Simulation summary

When SnCd3Te4 (space group I-42m, #121) is calculated with PET-OMAD-S (machine-learned potential) (remark: without LO-TO splitting), the highest Γ-point phonon frequency is 146 cm⁻¹.
As measured, Y2Si2O7 (C2/m) has a volume of 12.91 Å³/atom (100 K, diffraction). When γ-Y2Si2O7 is calculated with r2SCAN, the atomic volume is 12.9 Å³ per atom.
We ran GAM on 2H delafossite AgAlO2 (+1.5% (11-20) biaxial strain) and found that its lowest ω_opt(Γ) (< 0 if imaginary) is 53.06 cm⁻¹, its average electronic part of the relative permittivity is 5.444 and its direction-averaged n(0) is 2.333.
When BaRh3Ga2 (space group P6/mmm) is calculated with WC (remark: doubtful: it includes the strain energy of another functional's geometry), the E_form is -0.62 eV per atom.
When LiSc2NbO6 (space group R3) is calculated with r²SCAN+D3(BJ)-ATM (remark: doubtful: it includes the strain energy of another functional's geometry), the E_form is -3.32 eV per atom.
We ran PET-OMat-S (machine-learned potential) on Zr2RuRh (space group Fm-3m, #225) and found that its E_form is -0.70 eV per atom.
When Cd5MgS4TeSe (space group Pm) is calculated with r²SCAN+D3(BJ)-ATM (remark: doubtful), the average electronic part of the relative permittivity is 5.648 and the direction-averaged n(0) is 2.377.
We ran rMS-RPBEl on stannite-type Cu2CoSiS4 (remark: not the ground state; doubtful: it includes the strain energy of another functional's geometry) and found that its E_form is -0.34 eV per atom.
When BaIrSiO6 (space group P312, #149) (under uniaxial strain of -1% in the [11-20] direction) is calculated with HSE06, the highest spin magnetic moment among all atomic sites is 1.356 Bohr magnetons, the energy relative to the unstrained structure is 0.741 meV per atom and the uniaxial stress (+ tensile, − compressive) is -1.696 GPa.
When HfTiTa6Si4 (space group Amm2, #38) is calculated with HSE06, the DOS near E_F (about ±0.4 eV) is 0.439 states/eV per atom, the modulus of rigidity (Hill average) is 129.9 GPa, the Young's modulus (Voigt–Reuss–Hill average) is 323.5 GPa, the maximum zone-centre vibrational frequency of the computational cell is 438.2 cm⁻¹, the excess enthalpy over a mechanical mixture of Fmm2 HfTa3Si2 and Fmm2 TiTa3Si2 is 0.438 meV per atom and the Poisson's ratio (Hill) is 0.245.
We ran HSE06 on Pb3MgSeTe3 (space group Amm2, #38) and found that its E_form is -0.61 eV per atom.
We ran PBEsol on NbTaCo (space group Imma, #74) and found that its Θ_D (elastic) is 338.1 K.
We ran HSE06 on SrAuGe3 (space group I4mm, #107) and found that its DOS near E_F (about ±0.2 eV) is 0.193 states/eV per atom.
We ran OFR2 on 3R-NbS2 and found that its DOS near E_F (about ±0.2 eV) is 0.956 states/eV per atom and its average v_F is 2.127 10⁵ m/s.
When In4AsBi3 (space group P-43m, #215) is calculated with PBEsol (remark: without LO-TO splitting), the highest Γ-point phonon frequency is 181 cm⁻¹.
We ran r²SCAN+D3(BJ) on Ga6Se5S (space group P3m1, #156) (under uniaxial strain of +0.8% in the [1-100] direction) and found that its lowest ω_opt(Γ) (< 0 if imaginary) is 15.48 cm⁻¹.
We ran HSE06 on LaY5Sc2O12 (space group P1, #1) and found that its E_form is -3.71 eV per atom.
When WSi3C4 (space group Amm2, #38) (under biaxial strain of -4.5% in the (001) plane, other dimensions fixed) is calculated with HSE06, the calculated band gap is 0.00 eV.
When Heusler MnIr2Ga is calculated with rev-vdW-DF2, the E_form is -0.30 eV per atom.
We ran HSE06 on PbZrO3 (space group Ima2, #46) and found that its calculated min. direct gap is 3.584 eV.
We ran RS-DDH on Li2SnI6 (space group R-3) and found that its calculated band gap is 2.40 eV.
We ran r2SCAN on LiZrIrSi (space group F-43m, #216) and found that its E_form is -0.91 eV per atom.
We ran PET-OMat-S (machine-learned potential) on BeLi2SiTe4 (space group I-4, #82) and found that its atomic volume is 27.9 Å³ per atom.
When HfTiSi2S8 (space group I-4m2, #119) is calculated with PET-OMat-S (machine-learned potential) (remark: doubtful: the cell and its end members may not have kept one structure), the excess enthalpy over a mechanical mixture of I41/amd HfSiS4 and I41/amd TiSiS4 is 4.820 meV per atom.
When Li4BaAs2 (space group R-3m, #166) is calculated with PBEsol, the harmonic mean of the directional hole effective masses is 0.374 m0, the modulus of rigidity (Hill average) is 29.85 GPa, the Young's modulus (Voigt–Reuss–Hill average) is 70.82 GPa, the elastic constant C11 is 86.30 GPa and the elastic constant C12 is 15.89 GPa.
When TiNbMoCu (space group F-43m, #216) (+0.5% (001) biaxial strain) is calculated with AM05, the DOS near E_F (about ±0.2 eV) is 0.997 states/eV per atom, the average v_F is 3.393 10⁵ m/s, the energy relative to the unstrained structure is 0.299 meV per atom and the average in-plane stress (tensile positive) is 0.799 GPa.
In experiments on unstrained Mn3N2 (I4/mmm), the ordered moment is 3.4 μB (for Mn, 11 K, neutron powder diffraction). We ran LDA on η-Mn3N2 (space group I4/mmm) (-0.8% uniaxial strain along [001]) and found that its DOS near E_F (about ±0.4 eV) is 0.459 states/eV per atom and its highest spin magnetic moment among all atomic sites is 3.500 Bohr magnetons.
When MgTlO6Br (space group P312) is calculated with PBEsol, the calculated band gap is 0.00 eV.
We ran revTPSS on T′-La2CuO4 (-2% (001) biaxial strain) and found that its DOS near E_F (about ±0.2 eV) is 0.102 states/eV per atom.
We ran PBEsol on 2H-BaNiO3 (under uniaxial strain of -3% in the [0001] direction) (remark: without LO-TO splitting) and found that its highest Γ-point phonon frequency is 671 cm⁻¹.
We ran r2SCAN on YHfSb (space group P4/nmm) and found that its DOS near E_F (about ±0.2 eV) is 0.754 states/eV per atom, its directionally averaged bare plasma frequency is 3.381 eV, its bare in-plane plasma frequency ω_p,ab is 3.867 eV, its free-carrier plasma energy in the c direction is 2.095 eV, its directionally averaged resistivity–mean free path product is 17.02 10⁻¹⁶ Ω m² and its (ρλ)_ab is 13.10 10⁻¹⁶ Ω m².
We ran r2SCAN on Mo2RhAl9 (space group P312, #149) and found that its bulk resistivity at room temperature is 45.1 μΩ·cm.